Computed values

compound & space group & case & method & remark & magnetic moment [μ_B/atom] & observed \\
\hline
Mo$_{2}$Mn$_{3}$Si & R$\bar{3}$m & on the lattice of Nb2Mn3Si & WC & - & 0.78 & - \\
Hg$_{2}$MnZnS$_{2}$Se$_{2}$ & Cm & - & PBEsol & not the ground state & 0.62 & - \\
CuNiGe$_{3}$O$_{8}$ & Cm & -1.5% biaxial strain in the (100) plane & BEEF-vdW & - & 0.23 & - \\
MnCu & P4/mmm & - & r2SCAN & - & 0.00 & - \\
MnNiPdSe$_{6}$ & P312 & - & HISS & not the ground state & 0.34 & - \\
D03-ordered Fe$_{3}$Al & - & -1% biaxial strain in the (001) plane & r2SCAN & - & 1.88 & unstrained Fe3Al (Fm-3m): saturation moment per atom 1.3 μB \\
Cs2MoBr5 & P4/mmm & - & vdW-DF2 & not the ground state & 0.38 & - \\
Rb$_{2}$CrF$_{5}$ & P4/mmm & +3% biaxial strain in the (001) plane & HSE03 & - & 0.00 & - \\
FeCo2Ga & Fm-3m & - & WC & - & 1.25 & saturation moment per atom 1.26 μB \\
L12 MnNi$_{3}$ & Pm$\bar{3}$m & -2% uniaxial strain along [110] & r2SCAN & - & 1.38 & unstrained MnNi3 (Cu3Au type, Pm-3m): saturation moment per atom 1.1 μB (0 K, ordered state) \\
NaGdSe$_{2}$ & R$\bar{3}$m & -2.4% biaxial strain in the (0001) plane, other dimensions held & PBEsol0 & - & 1.75 & - \\
V$_{3}$GaO$_{8}$ & Cm & -2.4% uniaxial strain along [010] & r2SCANh & doubtful: the cell isn't fully relaxed & 0.17 & - \\
NiO & R$\bar{3}$m & -1.5% uniaxial strain along [11-20] & PBEsol & - & 0.00 & - \\
FeB & Pnma & on the lattice of VB & HSE06 & - & 1.45 & unstrained FeB (FeB type, Pnma): saturation moment per atom 0.56 μB (bulk magnetic measurements) \\
Ba$_{3}$CoN$_{2}$O & P4/mmm & - & PBEsol & - & 0.14 & - \\
CrHfAs2 & P-3m1 & -2% biaxial strain in the (0001) plane & HSE06 & - & 0.00 & - \\
Co$_{2}$FeCu$_{7}$ & Pm & - & AM05 & - & 0.55 & - \\
VPd$_{3}$Au$_{2}$ & Cmmm & on the lattice of TiPd3Au2 & BEEF-vdW & - & 0.34 & - \\
stannite Cu$_{2}$MnSnS$_{4}$ & - & +1% biaxial strain in the (110) plane & r2SCAN & - & 0.62 & unstrained Cu2MnSnS4 (I-42m): saturation moment per atom 0.5875 μB (in a saturating field, 1.4 K, vibrating-sample magnetometry) \\
MgVO$_{3}$ & Cmcm & -0.8% biaxial strain in the (100) plane & mTASK & - & 0.20 & - \\
1T-VS$_{2}$ & - & - & HSE06 & - & 0.33 & - \\
CrAu$_{4}$ & C2/m & - & MS-PBEl & - & 0.00 & - \\
Mg3Y2Mn & P4/mmm & - & AM05 & - & 0.57 & - \\
EuAg2GaGe & I4mm & - & r2SCAN+SOC & - & 1.36 & - \\
Ir$_{2}$CoCuAl$_{4}$ & C222 & - & HSE06 & - & 0.24 & - \\
NbCoNiAl & F$\bar{4}$3m & +2% uniaxial strain along [111], other dimensions held & HSE06 & - & 0.63 & - \\
RuLaBa$_2$O$_6$ & R$\bar{3}$ & - & TASK & not the ground state & 0.30 & - \\
CrPt$_{2}$Pd & P4/mmm & - & r2SCAN & - & 0.75 & - \\
Ca$_{2}$VO$_{3}$ & Immm & +1.6% uniaxial strain along [010] & vdW-DF-cx & - & 0.00 & - \\
FeAuF$_{6}$ & R$\bar{3}$ & - & vdW-DF-C09 & - & 0.38 & - \\
CsCl-type CoHf & - & - & HSE12 & - & 0.50 & - \\
RbFeIrAs2 & I-4m2 & - & HSEsol & doubtful: it relaxed to a cell whose proportions differ from the given one's by over 8% & 0.53 & - \\